{"compound": "ThIr3Ge2", "space_group": "P6/mmm, #191", "method": "r2SCAN+rVV10", "volume per atom [Å^3/atom]": 17.3}
{"compound": "terbium dialuminide (TbAl2)", "space_group": "P6/mmm, #191", "method": "r²SCAN", "formation energy per atom [eV/atom]": -0.56}
{"compound": "AcNi2Ga3", "space_group": "Cmcm, #63", "method": "r²SCAN", "net magnetization [μB/atom]": 0.00}
{"compound": "Zr2AsS2", "space_group": "R-3m, #166", "method": "r2SCAN+rVV10", "formation energy per atom [eV/atom]": -1.57}
{"compound": "MgSiI4", "space_group": "P2/c, #13", "method": "r2SCAN+rVV10", "calculated bandgap energy [eV]": 2.39}
{"compound": "ThSiSe", "space_group": "I4/mmm, #139", "experiment": "ThSiSe (tetragonal, P4/nmm): density 7.96 g/cm³ (directly measured density)", "method": "r²SCAN", "D_calc [g/cm^3]": 7.92, "energy relative to competing phases [meV atom⁻¹]": -19, "atomization energy per atom [eV/atom]": 5.73, "density of states at the Fermi level [per eV per atom]": 0.13}
{"compound": "SrRu2Ge2", "space_group": "I4/mmm, #139", "system": "(001) surface", "method": "r²SCAN", "surface energy per unit area [J m⁻²]": 1.02}
{"compound": "LaAu3O6", "space_group": "C2/m, #12", "method": "r2SCAN+rVV10", "volume per atom [Å^3/atom]": 14.8}
{"compound": "RbPd5", "space_group": "P6/mmm, #191", "system": "(10-10) surface", "method": "GGA-PBE", "surface energy per unit area [J m⁻²]": 0.76}
{"compound": "SnMe3(NEt2), 250 °C", "method": "B3LYP-D3(BJ)", "transition-state energy on oxide [eV]": -0.59, "reaction energy ΔE on oxide [eV]": -0.78}
{"compound": "Pt/Ir(111) at +2% strain, 150 °C", "method": "PBE", "normalized first moment of the d-projected DOS [eV]": -2.58, "lowest second-layer exchange energy [eV]": 0.51, "νM–CO (atop) [cm^-1]": 489, "T_des [K]": 413, "CO surface coverage [ML]": 0.53}
{"compound": "KTl2InCl4", "space_group": "Imm2, #44", "method": "r2SCAN+rVV10", "formation energy per atom [eV/atom]": -1.41}
{"compound": "thorium digermanide (ThGe2)", "space_group": "Cmcm, #63", "system": "(111) surface", "method": "r²SCAN", "work function φ [eV]": 3.48}
{"compound": "TlPb2Cl2F5", "space_group": "C2/m", "system": "(001) surface", "method": "r2SCAN+rVV10", "ionisation energy [eV]": 6.81}
{"compound": "KBaBN2", "space_group": "Cmcm", "method": "r²SCAN", "volume per atom [Å^3/atom]": 18.9}
{"compound": "MoTcP", "space_group": "Pnma, #62", "method": "r²SCAN", "net magnetization [μB/atom]": 0.00}
{"compound": "iodosyl sulfate (SI2O6)", "space_group": "C2/c, #15", "method": "r2SCAN+rVV10", "D_calc [g/cm^3]": 4.44, "energy relative to competing phases [meV atom⁻¹]": -23, "atomization energy per atom [eV/atom]": 3.28}
{"compound": "Ca6Sn2ON", "space_group": "Fm-3m, #225", "system": "(210) surface", "method": "r²SCAN", "surface energy per unit area [J m⁻²]": 1.05}
{"compound": "barium selenide (BaSe)", "space_group": "Pm-3m, #221", "experiment": "BaSe (Fm-3m): volume 35.94 Å³/atom (diffraction)", "method": "r2SCAN+rVV10", "volume per atom [Å^3/atom]": 30.9}
{"compound": "Cd3GeSe5", "space_group": "C222_1, #20", "method": "r2SCAN+rVV10", "volume per atom [Å^3/atom]": 27.9}
{"compound": "Cu3NbTe2S2", "space_group": "Cmm2, #35", "method": "HSE06", "calculated minimum direct band gap [eV]": 2.13}
{"compound": "Gd3Lu2Pt2Pb", "space_group": "I-42m, #121", "system": "hydrogen interstitial (H_i)", "method": "r²SCAN", "single-atom hydrogen binding energy in the host [eV]": 1.15, "change in cell volume induced by one extra hydrogen atom [Å3]": -0.4, "change in total magnetic moment of the cell on adding one H atom [Bohr magnetons]": 0.18}
{"compound": "Li2SO4", "space_group": "Fddd", "system": "element: Li, temperature: 600, vacancies: 2", "method": "PET-MAD corrected by r2SCAN, by classical dynamics", "remark": "the mean slope of a curved Arrhenius plot", "activation energy of lithium self-diffusion with 2% vacancies on the lithium sublattice from molecular dynamics with a DFT-corrected interatomic potential [eV]": 0.26}
{"compound": "LiYTe2", "space_group": "P-3m1, #164", "system": "(0001) surface, another cut of the same face", "method": "r2SCAN+rVV10", "remark": "may be polar", "surface energy per unit area [J m⁻²]": 0.91}
{"compound": "lithium zirconium chloride (Li2ZrCl6)", "space_group": "R-3, #148", "experiment": "Li2ZrCl6 (phase not stated): density 2.5 g/cm³ (298 K)", "method": "r2SCAN+rVV10", "D_calc [g/cm^3]": 2.63, "energy relative to competing phases [meV atom⁻¹]": -23, "atomization energy per atom [eV/atom]": 4.07}
{"compound": "La2TeF4", "space_group": "R-3m, #166", "method": "r²SCAN", "volume per atom [Å^3/atom]": 18.1}
{"compound": "Ga4SbAs3", "space_group": "I-42m", "experiment": "GaAs0.75Sb0.25 (alloy, F-43m): band gap 1.08 eV (film, 300 K, photoemission)", "method": "r2SCAN+rVV10", "calculated bandgap energy [eV]": 0.70}
{"compound": "NbRh", "space_group": "P4/mmm, #123", "system": "(110) surface", "method": "GGA-PBE", "surface energy per unit area [J m⁻²]": 2.42}
{"compound": "Li2ZnSnS4", "space_group": "Pc", "method": "PET-MAD corrected by r2SCAN, by classical dynamics", "remark": "an upper limit", "log₁₀ Dtr of Li (or upper bound) at 600 K for a vacancy fraction of 2% on its sublattice (classical MD, DFT-corrected potential) [cm²/s]": -7.08, "log₁₀ of the 600 K Li ionic conductivity σ (Li vacancy fraction 2%, may be an upper limit) [log₁₀ of S/cm]": -2.29}
{"compound": "Rb2PdBr4", "space_group": "P4/mmm", "method": "HSE06", "calculated bandgap energy [eV]": 2.67}
{"compound": "Si with 6×10¹⁴ cm⁻³ As at +0.1% strain", "method": "effective-mass theory with HSE06 parameters and dopant level", "dopant binding energy EB [meV]": 34.9, "r_rms [nm]": 3.12}
{"compound": "half-Heusler NbRuSb", "space_group": "F-43m", "method": "HSE06", "calculated bandgap energy [eV]": 1.01}